{"compound": "orthorhombic LaTaO4", "method": "B3LYP", "calculated VBM–CBM gap [eV]": 5.24}
{"compound": "Al2NP", "space_group": "R3m", "system": "at 8 GPa", "method": "PET-OMat-S (machine-learned potential)", "mean atomic volume [Å³ per atom]": 14.2}
{"compound": "La-Mn compound LaMn2", "space_group": "Fd-3m", "system": "on the lattice of LaAl2", "method": "PBEsol", "K_0 [GPa]": 27}
{"compound": "2H-NbS2", "expt.": "band gap = 0 eV (a metal, no gap)", "method": "r2SCAN", "calculated VBM–CBM gap [eV]": 0.00}
{"compound": "CdGa2AsPO7", "space_group": "R3", "method": "LDA", "calculated VBM–CBM gap [eV]": 2.28}
{"compound": "PbSnSeTe", "space_group": "P6_3mc", "method": "r2SCAN+rVV10", "formation energy [eV/atom]": -0.28}
{"compound": "calcium aluminum tin oxide Ca6AlSnO2", "space_group": "Fm-3m", "system": "+3% biaxial strain in the (001) plane", "method": "PBEsol", "calculated VBM–CBM gap [eV]": 0.00}
{"compound": "silver aluminum phosphide Ag8Al2P", "space_group": "C2/m", "method": "PET-OMat-S (machine-learned potential)", "Hill-averaged shear modulus G_H [GPa]": 22.84, "modulus of elasticity (Hill average) [GPa]": 62.62, "Poisson's ratio from the Hill-averaged bulk and shear moduli": 0.370, "speed of sound (longitudinal, polycrystalline) [km s⁻¹]": 3.749, "isotropic aggregate V_S [km s⁻¹]": 1.700, "θ_D from the mean sound velocity [K]": 217.3}